DFT results

crystal  symmetry  case  method  remark  result  experimental value
AlGa₂P₂As  P3m1  neutral P_As, 24-atom host supercell  HSE06@PBE  -  computed widest gap near the Fermi level 2.151 eV; computed gap between filled and empty levels 2.151 eV  -
Ge₃Si  P1̄  -  GLLB-SC  -  computed widest gap near the Fermi level 0.640 eV; computed gap between filled and empty levels 0.640 eV  -
Ga5Al3Se8  P3m1  Ge substituting for Al (site 3 of 3), 1 in 9  DFT (LDA)  doubtful  computed widest gap near the Fermi level 0.293 eV  -
2H-CrSe₂  -  +1% biaxial strain in the (0001) plane  hybrid DFT (HSE06)  -  computed widest gap near the Fermi level 0.961 eV; computed gap between filled and empty levels 0.961 eV  CrSe2 (1H (trigonal prismatic) monolayer, P63/mmc): band gap = 0.75 eV (monolayer, film, nanostructure, scanning tunneling spectroscopy)